Relaxed structures from a DFT study of Mn on B's site in BN (F-43m)

They can include metastable forms and reference structures, such as a clean host or a free molecule. Learned potentials proposed many of the starting structures, and made any amorphous part.

A periodic cell (B139MnN140, charge -1, atomic moments summing to 4.4 μB), relaxed in r2SCAN:
280
Lattice="0 -10.829 -7.2194 10.829 7.2194 0 7.2194 0 10.829" pbc="T T T"
N 2.75 -8.083 -6.311
N 1.068 -9.761 -6.151
N 9.76 -4.677 -6.152
B 3.623 -9.017 -5.403
B 1.817 -7.207 -5.407
B 5.416 -7.221 -5.409
B 7.208 -5.423 -5.404
B 8.995 -3.641 -5.386
B 10.862 -1.774 -5.386
N 2.746 -9.921 -4.469
N 0.908 -8.079 -4.473
N 4.52 -8.119 -4.503
N 2.717 -6.309 -4.509
N 6.311 -6.322 -4.504
N 4.518 -4.511 -4.514
N 8.083 -4.517 -4.472
N 6.318 -2.706 -4.514
N 9.927 -2.708 -4.507
B 1.812 -9.012 -3.597
B 3.613 -7.216 -3.606
B 7.217 -7.224 -3.602
B 1.81 -5.413 -3.611
B 5.414 -5.415 -3.606
B 9.014 -5.424 -3.595
B 3.617 -3.612 -3.614
B 7.206 -3.612 -3.597
B 10.826 -3.609 -3.612
B 9.027 -1.806 -3.613
B 10.833 0.018 -3.596
N 2.71 -8.112 -2.699
N 6.318 -8.124 -2.701
N 4.513 -6.316 -2.706
N 8.117 -6.323 -2.696
N 2.716 -4.518 -2.712
N 6.309 -4.51 -2.699
N 9.922 -4.514 -2.702
N 4.523 -2.712 -2.714
N 8.12 -2.705 -2.703
N 11.729 -2.703 -2.707
N 6.319 -0.903 -2.71
N 9.924 -0.897 -2.704
N 8.12 0.901 -2.709
N 11.732 0.917 -2.697
B 3.608 -9.019 -1.804
B 5.414 -7.215 -1.805
B 3.614 -5.415 -1.805
B 7.216 -5.412 -1.804
B 10.827 -5.415 -1.804
B 1.815 -3.621 -1.813
B 5.415 -3.613 -1.803
B 9.023 -3.609 -1.805
B 12.628 -3.607 -1.81
B 3.624 -1.815 -1.814
B 7.22 -1.804 -1.805
B 10.827 -1.801 -1.807
B 5.416 -0.002 -1.806
B 9.022 0.001 -1.805
B 12.633 0.008 -1.802
B 7.219 1.803 -1.805
B 10.829 1.812 -1.801
N 1.067 -1.069 -1.067
N 4.507 -8.113 -0.908
N 8.123 -8.124 -0.901
N 2.705 -6.311 -0.902
N 6.319 -6.308 -0.91
N 9.926 -6.32 -0.9
N 4.521 -4.52 -0.901
N 8.122 -4.511 -0.901
N 11.729 -4.512 -0.902
N 2.748 -2.746 -0.907
N 6.318 -2.707 -0.901
N 9.925 -2.704 -0.902
N 13.523 -2.704 -0.914
N 4.517 -0.907 -0.904
N 8.12 -0.901 -0.9
N 11.726 -0.896 -0.904
N 6.317 0.9 -0.902
N 9.922 0.904 -0.901
N 8.118 2.702 -0.902
N 11.732 2.709 -0.901
N 9.927 4.506 -0.899
B 5.406 -9.014 -0.011
B 3.606 -7.212 -0.003
B 7.217 -7.207 -0.013
B 5.417 -5.414 -0.003
B 9.025 -5.415 0.001
B 12.633 -5.415 0
B 3.623 -3.623 -0.002
B 7.22 -3.61 0
B 10.828 -3.608 -0.003
B 14.423 -3.605 -0.016
B 1.833 -1.834 -0.032
B 5.415 -1.806 0.001
B 9.023 -1.804 0
B 12.628 -1.799 -0.006
Mn 0 0 0
B 3.607 -0.003 0.001
B 7.217 -0.001 0.002
B 10.825 0.005 -0.001
B 5.409 1.799 0.002
B 9.02 1.805 0.002
B 12.631 1.81 0
B 7.203 3.593 0.005
B 10.827 3.614 0.003
B 8.994 5.385 0.032
N 6.312 -8.081 0.863
N 4.506 -6.306 0.898
N 8.124 -6.313 0.9
N 11.73 -6.318 0.901
N 2.705 -4.511 0.904
N 6.318 -4.511 0.902
N 9.928 -4.51 0.901
N 13.531 -4.512 0.899
N 4.516 -2.71 0.904
N 8.122 -2.707 0.903
N 11.729 -2.704 0.898
N 15.3 -2.701 0.861
N 2.712 -0.902 0.902
N 6.317 -0.904 0.906
N 9.925 -0.901 0.903
N 13.524 -0.893 0.894
N 4.513 0.899 0.907
N 8.118 0.9 0.905
N 11.726 0.906 0.902
N 6.306 2.694 0.905
N 9.92 2.704 0.907
N 8.08 4.471 0.909
N 11.726 4.509 0.902
B 7.188 -8.996 1.776
B 5.405 -7.205 1.794
B 9.023 -7.222 1.808
B 7.22 -5.415 1.804
B 10.83 -5.415 1.803
B 5.414 -3.609 1.806
B 9.025 -3.61 1.804
B 12.634 -3.607 1.801
B 16.215 -3.577 1.775
B 3.607 -1.802 1.803
B 7.219 -1.806 1.806
B 10.829 -1.804 1.803
B 14.425 -1.793 1.792
B 1.833 0.032 1.835
B 5.412 -0.003 1.809
B 9.023 0 1.806
B 12.627 0.008 1.802
B 7.213 1.799 1.81
B 10.824 1.808 1.806
B 14.432 1.811 1.803
B 9.012 3.596 1.817
B 12.626 3.614 1.802
B 10.794 5.387 1.835
N 6.152 -9.762 2.541
N 8.121 -8.117 2.708
N 6.315 -6.312 2.703
N 9.932 -6.314 2.705
N 4.509 -4.51 2.707
N 8.125 -4.512 2.706
N 11.733 -4.511 2.703
N 15.335 -4.509 2.708
N 6.319 -2.709 2.708
N 9.928 -2.707 2.706
N 13.533 -2.703 2.7
N 4.515 -0.905 2.712
N 8.122 -0.904 2.708
N 11.729 -0.9 2.704
N 15.302 -0.861 2.699
N 6.316 0.897 2.713
N 9.924 0.9 2.71
N 13.523 0.916 2.706
N 8.114 2.695 2.717
N 11.725 2.708 2.711
N 9.918 4.473 2.749
N 13.532 4.514 2.707
N 11.727 6.32 2.715
B 9.055 -8.996 3.642
B 7.221 -7.222 3.606
B 10.847 -7.205 3.613
B 5.414 -5.413 3.607
B 9.028 -5.417 3.607
B 12.641 -5.41 3.609
B 7.221 -3.612 3.608
B 10.834 -3.611 3.605
B 14.443 -3.607 3.607
B 5.414 -1.807 3.61
B 9.026 -1.807 3.61
B 12.637 -1.803 3.604
B 16.216 -1.775 3.575
B 3.624 0.004 3.627
B 7.219 -0.004 3.615
B 10.829 0 3.61
B 14.425 0.017 3.602
B 5.418 1.804 3.618
B 9.021 1.798 3.617
B 12.627 1.811 3.608
B 10.821 3.596 3.627
B 14.435 3.612 3.608
B 12.629 5.418 3.609
N 8.126 -6.316 4.509
N 11.746 -6.307 4.513
N 6.317 -4.512 4.51
N 9.933 -4.513 4.507
N 13.538 -4.511 4.513
N 4.511 -2.709 4.511
N 8.125 -2.711 4.51
N 11.736 -2.708 4.506
N 15.338 -2.708 4.507
N 6.318 -0.907 4.514
N 9.929 -0.905 4.51
N 13.537 -0.899 4.506
N 17.149 -0.895 4.508
N 4.522 0.903 4.526
N 8.121 0.896 4.516
N 11.731 0.902 4.512
N 15.339 0.908 4.51
N 9.925 2.694 4.526
N 13.534 2.709 4.513
N 11.73 4.51 4.518
N 13.537 6.316 4.516
B 7.222 -5.42 5.408
B 10.838 -5.411 5.413
B 5.415 -3.61 5.413
B 9.03 -3.616 5.408
B 12.64 -3.609 5.412
B 7.222 -1.809 5.415
B 10.837 -1.808 5.408
B 14.444 -1.807 5.407
B 5.419 0 5.422
B 9.026 -0.005 5.417
B 12.64 -0.002 5.407
B 16.247 0 5.409
B 7.22 1.802 5.42
B 10.828 1.798 5.421
B 14.44 1.806 5.414
B 9.023 3.603 5.421
B 12.633 3.61 5.416
B 14.438 5.414 5.415
N 8.125 -4.524 6.304
N 6.317 -2.711 6.312
N 9.936 -2.715 6.305
N 8.126 -0.909 6.314
N 11.745 -0.904 6.303
N 15.343 -0.903 6.313
N 6.318 0.903 6.319
N 9.93 0.896 6.317
N 13.538 0.903 6.315
N 17.145 0.907 6.317
N 11.732 2.705 6.319
N 15.34 2.709 6.317
N 13.536 4.511 6.319
N 15.339 6.315 6.314
B 7.224 -3.626 7.203
B 9.037 -1.817 7.206
B 12.64 -1.807 7.212
B 7.222 -0.002 7.224
B 10.847 -0.008 7.205
B 14.441 -0.002 7.215
B 9.022 1.797 7.224
B 12.636 1.804 7.22
B 16.243 1.805 7.218
B 10.827 3.605 7.222
B 14.441 3.612 7.221
B 16.247 5.417 7.221
N 8.128 -2.749 8.081
N 6.32 -0.902 8.116
N 9.969 -0.911 8.082
N 8.121 0.897 8.118
N 11.737 0.901 8.119
N 9.926 2.703 8.124
N 13.538 2.707 8.121
N 17.144 2.705 8.12
N 15.342 4.513 8.123
B 7.252 -1.835 8.995
B 9.055 -0.035 8.996
B 10.829 1.799 9.028
B 12.634 3.609 9.024
B 16.246 3.612 9.028
B 14.441 5.418 9.027
N 9.934 0.898 9.929
N 11.736 2.708 9.926
N 13.534 4.51 9.925

A periodic cell (B139MnN140, charge +1, atomic moments summing to 1 μB), relaxed in r2SCAN:
280
Lattice="0 -10.829 -7.2194 10.829 7.2194 0 7.2194 0 10.829" pbc="T T T"
N 2.733 -8.1 -6.314
N 1.025 -9.823 -6.213
N 9.805 -4.614 -6.215
B 3.626 -9.019 -5.407
B 1.812 -7.206 -5.411
B 5.415 -7.22 -5.413
B 7.204 -5.42 -5.408
B 8.977 -3.608 -5.372
B 10.827 -1.766 -5.376
N 2.732 -9.924 -4.488
N 0.906 -8.103 -4.494
N 4.517 -8.12 -4.508
N 2.71 -6.313 -4.51
N 6.313 -6.319 -4.508
N 4.514 -4.511 -4.512
N 8.098 -4.514 -4.49
N 6.314 -2.705 -4.511
N 9.925 -2.707 -4.511
B 1.81 -9.019 -3.596
B 3.612 -7.218 -3.607
B 7.218 -7.222 -3.606
B 1.806 -5.414 -3.609
B 5.412 -5.414 -3.607
B 9.017 -5.418 -3.596
B 3.613 -3.611 -3.611
B 7.205 -3.607 -3.596
B 10.827 -3.609 -3.603
B 5.416 -1.803 -3.611
B 9.018 -1.799 -3.602
B 10.826 0.012 -3.598
N 2.708 -8.119 -2.703
N 6.318 -8.122 -2.704
N 4.512 -6.317 -2.706
N 8.12 -6.319 -2.703
N 2.711 -4.515 -2.708
N 6.312 -4.511 -2.702
N 9.925 -4.512 -2.707
N 4.517 -2.709 -2.708
N 8.12 -2.705 -2.704
N 11.729 -2.706 -2.708
N 6.317 -0.902 -2.707
N 9.925 -0.9 -2.705
N 8.121 0.903 -2.707
N 11.732 0.908 -2.702
B 3.609 -9.023 -1.804
B 5.415 -7.218 -1.806
B 3.612 -5.417 -1.804
B 7.218 -5.412 -1.802
B 10.829 -5.415 -1.802
B 1.812 -3.623 -1.808
B 5.416 -3.611 -1.801
B 9.023 -3.608 -1.802
B 12.63 -3.611 -1.806
B 3.626 -1.811 -1.81
B 7.219 -1.803 -1.802
B 10.826 -1.803 -1.802
B 5.419 0.001 -1.806
B 9.021 0.001 -1.802
B 12.633 0.002 -1.801
B 7.218 1.803 -1.806
B 10.827 1.805 -1.802
N 1.024 -1.005 -1.004
N 4.51 -8.119 -0.904
N 8.123 -8.122 -0.902
N 2.706 -6.315 -0.901
N 6.318 -6.314 -0.905
N 9.927 -6.317 -0.903
N 4.517 -4.517 -0.9
N 8.123 -4.511 -0.902
N 11.73 -4.512 -0.904
N 2.732 -2.73 -0.904
N 6.318 -2.707 -0.901
N 9.926 -2.706 -0.903
N 13.529 -2.707 -0.909
N 4.516 -0.904 -0.902
N 8.121 -0.901 -0.901
N 11.729 -0.901 -0.903
N 6.317 0.902 -0.902
N 9.924 0.904 -0.901
N 8.118 2.705 -0.903
N 11.731 2.708 -0.901
N 9.925 4.51 -0.901
B 5.409 -9.02 -0.012
B 3.607 -7.216 0
B 7.223 -7.209 -0.01
B 5.418 -5.414 0
B 9.026 -5.412 0
B 12.631 -5.416 -0.002
B 3.624 -3.622 0.004
B 7.221 -3.609 0.002
B 10.828 -3.608 0
B 14.423 -3.611 -0.014
B 1.852 -1.848 0.002
B 5.42 -1.807 0.003
B 9.023 -1.804 0.001
B 12.628 -1.804 -0.002
Mn 0.001 0.001 0.002
B 3.622 -0.002 0.001
B 7.22 -0.001 0.001
B 10.826 0.001 0.001
B 5.415 1.802 -0.001
B 9.021 1.802 0.001
B 12.633 1.804 0.003
B 7.204 3.596 -0.001
B 10.828 3.603 0.002
B 8.976 5.372 -0.001
N 6.314 -8.104 0.886
N 4.51 -6.313 0.902
N 8.124 -6.315 0.901
N 11.731 -6.317 0.9
N 2.708 -4.513 0.904
N 6.319 -4.513 0.904
N 9.927 -4.511 0.901
N 13.532 -4.513 0.898
N 4.517 -2.71 0.906
N 8.122 -2.707 0.903
N 11.73 -2.706 0.901
N 15.316 -2.704 0.88
N 2.716 -0.906 0.906
N 6.318 -0.903 0.904
N 9.925 -0.902 0.903
N 13.53 -0.898 0.899
N 4.514 0.901 0.905
N 8.121 0.902 0.903
N 11.729 0.904 0.902
N 6.311 2.7 0.904
N 9.924 2.707 0.904
N 8.097 4.49 0.906
N 11.731 4.511 0.903
B 7.221 -8.987 1.768
B 5.408 -7.206 1.801
B 9.031 -7.212 1.799
B 7.222 -5.412 1.804
B 10.83 -5.412 1.802
B 5.419 -3.611 1.808
B 9.025 -3.608 1.804
B 12.629 -3.609 1.801
B 16.196 -3.61 1.762
B 3.621 -1.812 1.812
B 7.221 -1.806 1.806
B 10.827 -1.804 1.804
B 14.421 -1.798 1.798
B 1.852 -0.001 1.849
B 5.419 -0.003 1.808
B 9.024 -0.001 1.806
B 12.628 0.003 1.805
B 7.218 1.8 1.807
B 10.827 1.803 1.807
B 14.437 1.807 1.807
B 9.016 3.596 1.81
B 12.638 3.603 1.811
B 10.829 5.377 1.843
N 6.196 -9.825 2.606
N 8.124 -8.12 2.708
N 6.317 -6.316 2.707
N 9.93 -6.315 2.706
N 4.513 -4.512 2.709
N 8.123 -4.512 2.707
N 11.732 -4.511 2.705
N 15.332 -4.514 2.704
N 6.319 -2.709 2.709
N 9.927 -2.707 2.707
N 13.533 -2.705 2.705
N 4.517 -0.905 2.712
N 8.122 -0.903 2.708
N 11.73 -0.901 2.707
N 15.317 -0.88 2.704
N 6.317 0.9 2.71
N 9.925 0.902 2.708
N 13.529 0.909 2.708
N 8.119 2.703 2.711
N 11.729 2.708 2.709
N 9.921 4.495 2.726
N 13.537 4.511 2.709
N 11.732 6.317 2.709
B 9.073 -8.981 3.609
B 7.22 -7.212 3.609
B 10.845 -7.206 3.608
B 5.414 -5.412 3.61
B 9.027 -5.412 3.607
B 12.634 -5.412 3.607
B 7.221 -3.61 3.61
B 10.829 -3.609 3.607
B 14.427 -3.608 3.609
B 5.419 -1.808 3.612
B 9.025 -1.805 3.609
B 12.63 -1.802 3.609
B 16.196 -1.761 3.61
B 3.625 -0.003 3.624
B 7.221 -0.003 3.611
B 10.828 0 3.61
B 14.424 0.014 3.61
B 5.419 1.803 3.614
B 9.024 1.801 3.613
B 12.631 1.807 3.611
B 10.829 3.599 3.622
B 14.44 3.607 3.612
B 12.639 5.409 3.618
N 8.123 -6.317 4.511
N 11.738 -6.311 4.513
N 6.317 -4.513 4.512
N 9.928 -4.513 4.51
N 13.535 -4.511 4.512
N 4.513 -2.709 4.512
N 8.123 -2.709 4.512
N 11.732 -2.707 4.51
N 15.332 -2.704 4.514
N 6.319 -0.904 4.515
N 9.927 -0.903 4.512
N 13.534 -0.899 4.511
N 17.145 -0.9 4.511
N 4.519 0.902 4.52
N 8.122 0.9 4.514
N 11.731 0.903 4.512
N 15.339 0.905 4.513
N 9.926 2.703 4.517
N 13.536 2.708 4.513
N 11.732 4.511 4.514
N 13.538 6.315 4.514
B 7.218 -5.414 5.413
B 10.832 -5.411 5.414
B 5.414 -3.611 5.413
B 9.026 -3.611 5.41
B 12.631 -3.607 5.415
B 7.221 -1.808 5.412
B 10.832 -1.805 5.41
B 14.429 -1.798 5.419
B 5.418 -0.002 5.416
B 9.027 -0.001 5.413
B 12.634 0.002 5.412
B 16.238 0.008 5.419
B 7.222 1.804 5.414
B 10.831 1.804 5.416
B 14.438 1.807 5.416
B 9.025 3.608 5.417
B 12.635 3.608 5.416
B 14.439 5.41 5.415
N 8.123 -4.517 6.312
N 6.317 -2.71 6.316
N 9.93 -2.71 6.313
N 8.124 -0.904 6.317
N 11.737 -0.902 6.311
N 15.339 -0.901 6.317
N 6.319 0.902 6.319
N 9.929 0.901 6.316
N 13.537 0.903 6.316
N 17.145 0.904 6.318
N 11.732 2.707 6.317
N 15.341 2.707 6.317
N 13.536 4.511 6.317
N 15.339 6.315 6.316
B 7.218 -3.622 7.208
B 9.032 -1.811 7.206
B 7.221 -0.001 7.213
B 10.845 0 7.207
B 14.437 0.002 7.221
B 9.031 1.809 7.213
B 12.637 1.806 7.218
B 16.24 1.805 7.219
B 10.831 3.611 7.217
B 14.437 3.608 7.217
B 16.238 5.408 7.212
N 8.126 -2.726 8.104
N 6.316 -0.903 8.12
N 9.952 -0.906 8.1
N 8.124 0.901 8.122
N 11.736 0.904 8.119
N 9.929 2.707 8.121
N 13.537 2.708 8.121
N 17.144 2.706 8.121
N 15.339 4.511 8.121
B 7.218 -1.843 8.987
B 9.072 -0.001 8.982
B 10.84 1.81 9.018
B 12.634 3.61 9.021
B 16.237 3.602 9.02
B 14.428 5.409 9.017
N 9.936 0.904 9.925
N 11.735 2.709 9.925
N 13.533 4.511 9.924

A periodic cell (B63MnN64, charge +2, net moment 2 μB), relaxed in HSE06 with forces of up to 0.13 eV/Å left:
128
Lattice="-7.2194 0 7.2194 0 7.2194 7.2194 -7.2194 7.2194 0" pbc="T T T"
B -1.854 1.853 0.018
B -3.61 3.609 0.007
B -5.365 5.365 0.018
Mn -7.219 7.219 0.021
B -3.62 1.813 1.813
B -5.407 3.599 1.813
B -1.813 3.62 1.812
B -3.599 5.406 1.813
B -1.857 0.019 1.855
B -0.018 1.857 1.855
B -7.201 5.361 1.855
B -5.361 7.199 1.855
N -2.708 2.708 2.707
N -4.511 4.511 2.706
N -6.316 6.315 2.707
N -8.122 8.123 2.707
B -3.611 0.008 3.612
B -5.406 1.812 3.599
B -1.812 1.812 3.62
B -7.212 3.608 3.611
B -3.61 3.609 3.609
B -0.008 3.611 3.612
B -9.026 5.412 3.623
B -5.407 5.406 3.619
B -1.813 5.406 3.599
B -7.22 7.219 3.623
B -3.608 7.21 3.612
B -5.413 9.025 3.623
N -4.511 2.708 4.509
N -6.316 4.512 4.51
N -2.709 4.51 4.508
N -8.122 6.316 4.51
N -4.513 6.315 4.511
N -9.926 8.122 4.51
N -6.317 8.121 4.51
N -8.123 9.926 4.511
B -5.37 0.021 5.367
B -7.199 1.849 5.367
B -3.599 1.812 5.406
B -9.025 3.618 5.416
B -5.407 3.619 5.406
B -1.813 3.599 5.406
B -10.819 5.413 5.415
B -7.218 5.417 5.418
B -3.619 5.406 5.406
B -0.02 5.369 5.367
B -9.022 7.22 5.418
B -5.417 7.218 5.418
B -1.85 7.197 5.367
B -7.221 9.021 5.417
B -3.62 9.025 5.415
B -5.413 10.819 5.416
N -6.314 2.711 6.312
N -8.121 4.511 6.316
N -4.512 4.512 6.313
N -9.927 6.317 6.316
N -6.316 6.316 6.315
N -2.712 6.313 6.313
N -11.727 8.125 6.312
N -8.122 8.121 6.315
N -4.512 8.121 6.316
N -9.927 9.926 6.314
N -6.318 9.926 6.316
N -8.124 11.727 6.312
B -5.366 1.853 7.197
B -7.219 3.622 7.22
B -3.609 3.61 7.209
B -9.021 5.416 7.221
B -5.417 5.416 7.218
B -1.853 5.365 7.196
B -10.816 7.22 7.219
B -7.219 7.218 7.22
B -3.623 7.218 7.22
B -9.022 9.021 7.218
B -5.418 9.021 7.221
B -7.22 10.816 7.22
N -8.124 2.71 8.123
N -9.927 4.512 8.121
N -6.316 4.511 8.121
N -11.727 6.314 8.122
N -8.122 6.316 8.12
N -4.512 6.316 8.121
N -9.927 8.122 8.121
N -6.317 8.122 8.12
N -2.711 8.123 8.123
N -11.718 9.939 8.123
N -8.122 9.926 8.121
N -4.513 9.926 8.121
N -9.939 11.718 8.124
N -6.315 11.728 8.123
N -13.434 8.221 8.217
N -8.225 13.434 8.216
B -5.414 3.621 9.027
B -7.221 5.417 9.022
B -3.623 5.412 9.027
B -9.021 7.217 9.022
B -5.418 7.221 9.022
B -10.817 9.025 9.027
B -7.218 9.021 9.022
B -9.025 10.816 9.027
N -8.123 4.511 9.925
N -9.927 6.315 9.925
N -6.317 6.316 9.925
N -11.717 8.123 9.94
N -8.121 8.121 9.926
N -4.511 8.122 9.924
N -13.534 9.94 9.94
N -9.925 9.924 9.927
N -6.316 9.926 9.925
N -11.734 11.732 9.927
N -8.124 11.717 9.94
N -9.941 13.534 9.939
B -5.415 5.414 10.821
B -7.219 7.219 10.816
B -9.024 9.024 10.821
B -10.829 10.829 10.83
N -8.125 6.312 11.724
N -9.937 8.123 11.721
N -6.313 8.125 11.724
N -11.731 9.927 11.732
N -8.122 9.936 11.721
N -13.535 11.72 11.721
N -9.927 11.73 11.733
N -11.721 13.535 11.72
N -8.21 8.207 13.443
N -13.448 13.45 13.443
N -9.938 9.937 13.536
N -11.72 11.72 13.536

A periodic cell (B63MnN64, charge +1, net moment 1 μB), relaxed in HSE06:
128
Lattice="-7.2194 0 7.2194 0 7.2194 7.2194 -7.2194 7.2194 0" pbc="T T T"
B -3.61 3.609 0.002
Mn -7.219 7.219 0.015
B -3.616 1.809 1.81
B -0.002 1.842 1.842
B -5.41 3.604 1.809
B -1.809 3.614 1.809
B -7.218 5.376 1.842
B -3.603 5.41 1.81
B -5.369 7.216 1.846
N -2.708 2.707 2.707
N -4.511 4.511 2.707
N -6.317 6.317 2.707
N -8.122 8.121 2.707
B -3.611 0.003 3.611
B -5.41 1.808 3.605
B -1.809 1.809 3.615
B -7.217 3.608 3.611
B -3.61 3.609 3.61
B -0.003 3.61 3.611
B -9.026 5.413 3.62
B -5.41 5.41 3.616
B -1.809 5.41 3.605
B -7.219 7.219 3.616
B -3.609 7.215 3.611
B -5.412 9.025 3.62
N -4.511 2.707 4.51
N -6.316 4.511 4.511
N -2.708 4.511 4.51
N -8.121 6.316 4.511
N -4.513 6.315 4.511
N -9.926 8.123 4.511
N -6.317 8.121 4.511
N -8.123 9.926 4.511
B -5.374 0.001 5.376
B -7.218 1.838 5.38
B -3.603 1.809 5.411
B -9.026 3.617 5.415
B -5.41 3.614 5.411
B -1.809 3.604 5.411
B -10.819 5.412 5.414
B -7.217 5.415 5.416
B -3.616 5.41 5.411
B -0.001 5.38 5.38
B -9.022 7.221 5.416
B -5.417 7.217 5.416
B -1.845 7.217 5.376
B -7.221 9.023 5.416
B -3.62 9.025 5.414
B -5.412 10.82 5.415
N -6.317 2.708 6.315
N -8.121 4.512 6.316
N -4.513 4.512 6.314
N -9.924 6.316 6.316
N -6.317 6.316 6.316
N -2.714 6.315 6.314
N -11.724 8.122 6.314
N -8.121 8.121 6.316
N -4.515 8.121 6.315
N -9.925 9.926 6.314
N -6.318 9.926 6.316
N -8.122 11.729 6.315
B -5.372 1.844 7.215
B -7.219 3.615 7.22
B -3.61 3.609 7.215
B -12.591 5.374 7.218
B -9.022 5.415 7.222
B -5.417 5.415 7.218
B -1.848 5.374 7.215
B -10.818 7.219 7.22
B -7.219 7.219 7.22
B -3.62 7.218 7.22
B -9.022 9.023 7.218
B -5.417 9.023 7.222
B -1.847 9.063 7.218
B -7.22 10.822 7.22
N -8.122 2.708 8.12
N -9.926 4.511 8.122
N -6.317 4.512 8.121
N -11.724 6.315 8.121
N -8.121 6.316 8.121
N -4.515 6.316 8.121
N -9.924 8.122 8.121
N -6.317 8.121 8.121
N -2.715 8.122 8.121
N -11.714 9.942 8.123
N -8.121 9.926 8.121
N -4.513 9.926 8.121
N -9.944 11.714 8.123
N -6.317 11.729 8.12
N -13.419 8.22 8.219
N -8.239 13.437 8.219
B -5.413 3.619 9.026
B -7.221 5.415 9.024
B -3.621 5.412 9.027
B -9.021 7.217 9.024
B -5.417 7.22 9.024
B -10.817 9.025 9.027
B -7.217 9.023 9.024
B -9.026 10.819 9.026
B -1.85 7.221 9.065
N -8.123 4.511 9.926
N -9.925 6.315 9.925
N -6.318 6.316 9.925
N -11.713 8.122 9.942
N -8.121 8.121 9.925
N -4.513 8.123 9.925
N -13.534 9.94 9.94
N -9.926 9.926 9.926
N -6.316 9.926 9.926
N -11.732 11.731 9.926
N -8.124 11.717 9.94
N -9.945 13.534 9.942
B -5.413 5.413 10.821
B -7.219 7.219 10.823
B -9.026 9.024 10.821
B -10.829 10.829 10.83
N -8.122 6.316 11.728
N -9.942 8.123 11.715
N -6.317 8.122 11.728
N -11.732 9.926 11.731
N -8.124 9.938 11.718
N -13.534 11.719 11.718
N -9.926 11.731 11.731
N -11.715 13.534 11.715
N -8.231 8.214 13.44
N -13.427 13.443 13.44
N -9.943 9.941 13.535
N -11.715 11.716 13.535

A periodic cell (B63MnN64), relaxed in HSE06:
128
Lattice="-7.2194 0 7.2194 0 7.2194 7.2194 -7.2194 7.2194 0" pbc="T T T"
Mn -7.219 7.219 0.006
B -3.611 1.805 1.806
B -5.414 3.607 1.806
B -1.805 3.611 1.806
B -3.608 5.413 1.806
N -2.707 2.706 2.706
N -4.513 4.511 2.706
N -6.318 6.318 2.709
N -8.12 8.12 2.709
B -5.414 1.804 3.609
B -3.61 3.609 3.61
B -9.027 5.411 3.618
B -5.414 5.413 3.612
B -1.805 5.414 3.609
B -7.219 7.219 3.612
B -3.609 7.221 3.611
B -9.025 9.024 3.612
B -5.411 9.027 3.618
B -7.217 10.829 3.611
N -4.512 2.707 4.511
N -6.317 4.512 4.512
N -2.707 4.511 4.511
N -8.122 6.316 4.512
N -4.513 6.316 4.512
N -9.926 8.121 4.511
N -6.316 8.122 4.512
N -8.122 9.925 4.512
B -9.027 3.616 5.413
B -5.414 3.611 5.415
B -10.821 5.411 5.412
B -7.219 5.414 5.416
B -3.611 5.414 5.414
B -9.024 7.219 5.415
B -5.415 7.219 5.416
B -10.827 9.024 5.415
B -7.22 9.023 5.416
B -3.617 9.027 5.412
B -9.024 10.827 5.415
B -5.411 10.821 5.412
N -6.318 2.709 6.317
N -8.122 4.513 6.316
N -4.513 4.513 6.315
N -9.925 6.316 6.316
N -6.317 6.316 6.316
N -2.71 6.318 6.317
N -11.729 8.12 6.317
N -8.122 8.121 6.316
N -4.513 8.122 6.316
N -9.926 9.926 6.315
N -6.316 9.925 6.315
N -8.12 11.728 6.317
B -7.219 3.61 7.22
B -9.024 5.415 7.22
B -5.415 5.414 7.22
B -10.828 7.219 7.22
B -7.219 7.219 7.22
B -3.611 7.219 7.22
B -9.024 9.024 7.22
B -5.415 9.023 7.221
B -12.603 9.054 7.235
B -10.829 10.828 7.221
B -7.22 10.827 7.22
B -9.054 12.603 7.235
N -8.12 2.71 8.119
N -9.926 4.512 8.121
N -6.316 4.513 8.121
N -11.728 6.318 8.119
N -8.121 6.317 8.12
N -4.513 6.316 8.121
N -9.925 8.122 8.121
N -6.317 8.12 8.121
N -2.71 8.12 8.119
N -11.711 9.946 8.124
N -8.123 9.925 8.121
N -4.513 9.925 8.12
N -9.947 11.711 8.124
N -6.319 11.728 8.119
N -13.419 8.239 8.238
N -8.239 13.418 8.239
B -5.412 3.617 9.029
B -7.22 5.415 9.025
B -3.618 5.411 9.029
B -9.024 7.219 9.025
B -5.415 7.219 9.025
B -10.821 9.027 9.028
B -7.219 9.023 9.024
B -9.027 10.821 9.029
B -12.602 7.235 9.056
B -14.422 9.056 9.056
B -7.236 12.601 9.057
B -9.056 14.422 9.056
N -8.122 4.513 9.925
N -9.926 6.316 9.925
N -6.317 6.316 9.924
N -11.711 8.123 9.946
N -8.122 8.122 9.924
N -4.513 8.121 9.925
N -13.534 9.946 9.946
N -9.927 9.926 9.926
N -6.317 9.925 9.925
N -11.731 11.73 9.926
N -8.124 11.711 9.946
N -9.947 13.534 9.946
B -5.411 5.411 10.822
B -7.219 7.219 10.829
B -9.027 9.027 10.822
B -10.829 10.828 10.83
B -7.221 10.828 10.83
B -10.829 14.436 10.83
N -8.12 6.318 11.727
N -9.946 8.124 11.711
N -6.318 8.12 11.727
N -11.731 9.926 11.731
N -8.124 9.946 11.711
N -13.534 11.711 11.711
N -9.927 11.73 11.731
N -11.712 13.533 11.711
B -9.054 7.236 12.604
B -7.237 9.054 12.604
B -14.421 12.603 12.604
B -12.604 14.421 12.604
N -8.238 8.237 13.419
N -13.42 13.419 13.419
N -9.946 9.946 13.534
N -11.712 11.711 13.534
B -9.056 9.055 14.42
B -10.829 10.829 14.437
B -12.602 12.602 14.42
